{"formula": "Ga2Sb2Se3Te3", "sg": "P2/m, monoclinic", "xc": "LDA", "volume [Å³/atom]": 25.7}
{"formula": "NbWTa2Te8", "sg": "Pmm2, orthorhombic", "xc": "rev-vdW-DF2", "volume [Å³/atom]": 26.4}
{"formula": "Al6N5Sb", "sg": "R3", "xc": "PBEsol", "volume [Å³/atom]": 12.6}
{"formula": "NiAs-type NbS", "sg": "P63/mmc", "xc": "PBEsol", "volume [Å³/atom]": 15.1, "experiment": "volume = 15.42 Å³/atom (diffraction)"}